Crystal	Space group	System	Method	Remark	Incompressibility [GPa]	measured
ordered Si0.5Ge0.5	Imm2	-	GFN1-xTB (tight binding)	-	71	-
BaS2 (barium sulfide)	C2/c	-	r²SCAN	-	38	-
Li2HgSiTe4	I-42m	-	r²SCAN	-	29	-
pyrite-type NiAs2	-	-	GGA-PBE	-	116	-
GaAlSeO6	P-421m	-	GGA-PBE	-	188	-
ZnSiO3	Cm	-	MACE-MPA-0 (machine-learned potential)	-	97	ZnSiO3 (clinopyroxene P21/c): bulk modulus 68 GPa (high-pressure phase)
ordered KCl0.8I0.2	P4/mmm	-	PET-MAD-S 1.6 (machine-learned potential)	-	15	-
GaP	R-3m	-	PBE+D3	-	77	GaP (F-43m): bulk modulus 88.8 GPa (single crystal, 300 K, from single-crystal elastic constants)
YTi3N4 (yttrium titanium nitride)	Pm-3m	-	PET-OMat-S (machine-learned potential)	-	228	-
ZnSiN2	R3m	-	PET-MAD-S 1.6+D3(BJ) (machine-learned potential)	-	192	-
CdS (cadmium sulfide)	P63/mmc	-	revPBE	-	69	CdS (greenockite, P63mc): bulk modulus 62.7 GPa (single crystal, 298 K, adiabatic)
intermetallic WTiIr2Co4	Amm2	-	PET-OMat-S (machine-learned potential)	-	247	-
intermetallic Fe3Pt2	P4/mmm	spins ferromagnetic	GGA-PBEsol	-	216	-
CaTiO2Se	P4/mmm	-	MACE-MPA-0 (machine-learned potential)	-	101	-
RuCoPtSi6 (ruthenium cobalt platinum silicide)	Imm2	-	PET-OMat-S (machine-learned potential)	doubtful: it relaxed to a cell whose proportions differ from the given one's by over 8%	149	-
AuPb2Ge2 (gold lead germanide)	Aea2	-	SevenNet-0 (machine-learned potential)	-	48	-
α-Sn	Fd-3m	-	LDA	-	46	bulk modulus 42.5 GPa (semiconducting form)
MgCoGeO4	Imma	-	rigid-ion Morse (force field)	-	159	-
B2 MgLu	Pm-3m	-	CHGNet 0.3.0 (machine-learned potential)	-	55	-
intermetallic NbAu2	P6/mmm	at 3 GPa	GGA-PBEsol	-	223	-
ZnSnS2 (zinc tin sulfide)	R-3m	-	PET-OMat-S (machine-learned potential)	-	66	-
CeFeIrP2 (cerium iron iridium phosphide)	I-4m2	-	PET-OMat-S (machine-learned potential)	-	99	-
ordered HgS0.5Se0.25Te0.25	R3m	-	Stillinger-Weber (force field)	-	55	-
ZrVCl6 (zirconium vanadium chloride)	Fm-3m	-	SevenNet-0 (machine-learned potential)	not the ground state	31	-
ordered AlSe0.5S0.5	P-6m2	-	PBE+D3(BJ)	-	33	-
intermetallic PdNiCo2Sn4	P-3m1	-	SevenNet-l3i5 (machine-learned potential)	-	117	-
Cs2PdI6 (cesium palladium iodide)	Fm-3m	-	WC	-	16	-
In2AlNSb2	I-4m2	-	PET-OMAD-S (machine-learned potential)	-	64	-
B2 MnHg	-	-	PET-OMat-S (machine-learned potential)	not the ground state	81	-
BaK2S2 (barium potassium sulfide)	P-3m1	-	LDA	-	35	-
stishovite (SiO2)	-	-	CHGNet 0.3.0 (machine-learned potential)	-	209	bulk modulus 313 GPa (stishovite)
Sb2Te3	Pnma	-	PET-MAD-S 1.6+D3(BJ) (machine-learned potential)	-	21	Sb2Te3 (R-3m): bulk modulus 40 GPa (equation of state with B' = 4.0)